Compound; Symmetry; Case; Functional; Result; measured
trigonal Cd4BH4I7; P3m1, no. 156; (0001) surface; r²SCAN+rVV10; surface energy γ 0.10 J m-2; -
LaNbO4; P21/c; -; DFT-HSE06; "theoretical minimum vertical gap between the valence and conduction bands 4.99 eV; theoretical band gap with SOC 4.91 eV; mass per unit volume 5.99 g/cm3; energy relative to the most stable decomposition products 28 meV per atom"; "LaNbO4 (C2/c): optical gap 4.35 eV (from a fit that allows for excitons, at an unstated temperature, by diffuse reflectance, on a powder); LaNbO4 (monoclinic fergusonite, C2/c): band gap 4.35 eV (powder, UV-vis diffuse reflectance); LaNbO4 (monoclinic, C2/c): density 5.906 g/cm³ (powder, X-ray density, XRD unit cell)"
monoclinic PtNiBa2O6; P2_1/m, no. 11; -; r²SCAN+U; "shear elastic modulus 36 GPa; Young's modulus 95 GPa"; -
rhombohedral Ti6Au2N5; R-3m, no. 166; -; DFT-r2SCAN; "shear elastic modulus 98 GPa; Young's modulus 256 GPa"; -
orthorhombic Sc2Ca2O5; Pnma, no. 62; H interstitial; r²SCAN, against HSE06's band edges; "donor CTL below the CB minimum 2.33 eV; depth of the defect's deepest level from the nearer band edge 2.33 eV; acceptor charge transition level referenced to the VBM 3.00 eV; formation energy of H_i⁺ at the VBM relative to H2 gas -1.46 eV"; -
Fe3Rh2Al; P4/mmm; -; DFT-r2SCAN; "shear elastic modulus 99 GPa; Young's modulus 255 GPa"; -
monoclinic BiAlB2O6; C2, no. 5; -; GLLB-SC; theoretical offset of the lowest direct bandgap above the fundamental bandgap with the GLLB-SC functional 0.55 eV; -
monoclinic Mg38GeO40; P2/m, no. 10; -; DFT-r2SCAN; K0 163 GPa; -
trigonal B4As3S4; P312, no. 149; H interstitial; the study of a defect (r²SCAN+rVV10, against HSE06's band edges); formation energy of the defect with the Fermi level at mid-gap, under growth conditions that favour it 1.88 eV; -
rhombohedral HfMgO3; R-3, no. 148; -; HSE06+D3; theoretical VBM–CBM gap 6.76 eV; -
tetragonal IrScLaBaSiO3; P4/nmm, no. 129; -; DFT-r2SCAN; "shear elastic modulus 73 GPa; Young's modulus 184 GPa"; -
triclinic Ti16Ge8O47Te; P1, no. 1; spin-unpolarized; DFT-HSE06; V/N 19.8 A^3/atom; -
orthorhombic Ba2GeO4; Pnma, no. 62; -; DFT-r2SCAN; E_f -2.72 eV atom⁻¹; -
rhombohedral Zr12O4N9; R-3m, no. 166; -; DFT-r2SCAN; theoretical VBM–CBM gap 0.00 eV; -
cubic SrGeO3; Pm-3m, no. 221; -; G₀W₀@r²SCAN (with r²SCAN's spin-orbit coupling added); "theoretical lowest direct energy gap at the G0W0 level including spin–orbit interaction 3.29 eV; theoretical direct QP gap minus fundamental QP gap (G_0W_0, SOC included) 0.72 eV"; -
hexagonal MgTe; P6_3/mmc, no. 194; -; r²SCAN+rVV10; E_f -1.00 eV atom⁻¹; MgTe (phase not stated): formation enthalpy -50 kcal/mol, or -1.08 eV/atom (298 K)